| formula | space group | case | method | computed bandgap [eV] | expt. |
|---|---|---|---|---|---|
| InAlP2 | P-4m2 | +1.6% uniaxial strain along [110] | GW (G0W0 from PBE) | 2.19 | Al0.5In0.5P (alloy, F-43m): smallest direct gap 2.61 eV (film, 6e+17 carriers per cm³, p-type cladding layer in laser structure, photoreflectance) |
| CaCd2P2 | P-3m1 | - | GW (G0W0 from PBE) | 1.47 | band gap 1.58 eV (powder, photoluminescence) |
| NiCu3 | P-6m2 | - | PBEsol | 0.00 | Cu0.75Ni0.25 (alloy, Fm-3m): band gap 0 eV (metallic, no gap) |
| 2H delafossite CuInO2 | - | at 2 GPa | HSE06 | 1.76 | - |
| BN | F-43m | - | RPBE | 4.63 | band gap 6.4 eV (cubic) |
| WTiN | R3m | on the lattice of WMoN | WC | 0.00 | - |
| calcite-type ScBO3 | R-3c | at 4.5 GPa | HSE06 | 6.47 | - |
| zinc-blende InP | F-43m | at 1 GPa | B3LYP | 1.84 | InP (F-43m) at ambient pressure: band gap 1.3 eV (300 K) |
| zinc-blende ZnO | - | - | GW (G0W0 from LDA) | 2.16 | band gap 3.27 eV (zinc blende) |
| 3C-SiC | F-43m | +1.2% uniaxial strain along [110] | HSE06@PBE | 2.16 | unstrained SiC (F-43m): band gap 2.3 eV |
| rutile GeO2 | P4_2/mnm | - | r2SCAN | 2.28 | band gap 4.6 eV (rutile) |
| BaAg2As2 | I4/mmm | on the lattice of BaPd2As2 | r2SCAN | 0.00 | - |
| BaMg2Sb2 | P-3m1 | - | HSE06 | 1.43 | - |
| SrGaSiH | P3m1 | +3.6% biaxial strain in the (0001) plane | HSE06@PBE | 0.61 | - |
| InAlO3 | R3m | -1.5% biaxial strain in the (0001) plane, other dimensions held | rev-vdW-DF2 | 2.37 | - |
| HfTa2CN2 | P3m1 | - | r2SCAN | 0.00 | - |
| zinc-blende GaAs | F-43m | -1.2% uniaxial strain along [110] | HSE06@PBE | 1.23 | unstrained GaAs (zincblende, F-43m): band gap 1.43 eV |
| rock-salt SrSe | Fm-3m | - | B3PW91 | 3.79 | band gap 3.81 eV (NaCl type, single crystal, 2 K, indirect, X conduction band to Γ valence band) |
| Ruddlesden-Popper Sr2TiO4 | - | -3% biaxial strain in the (001) plane | WC | 2.15 | unstrained Sr2TiO4 (I4/mmm): band gap 3.25 eV (powder, photoelectrochemical photocurrent spectrum) |
| chalcopyrite-type LiPN2 | - | -1% uniaxial strain along [100] | PBE | 3.79 | - |
| B1 ZrC | - | +2.25% biaxial strain in the (001) plane | r2SCAN | 0.00 | - |
| AlBAs2 | R3m | -2.25% biaxial strain in the (0001) plane | PBEsol | 0.00 | - |
| Y2C | R-3m | +1.5% biaxial strain in the (0001) plane | r2SCAN | 0.00 | unstrained Y2C (R-3m): band gap 0 eV (metallic, no gap) |
| VN | P-6m2 | on the lattice of TaN | PBEsol | 0.00 | unstrained VN (NaCl type, Fm-3m): band gap 0 eV (a metal, no gap) |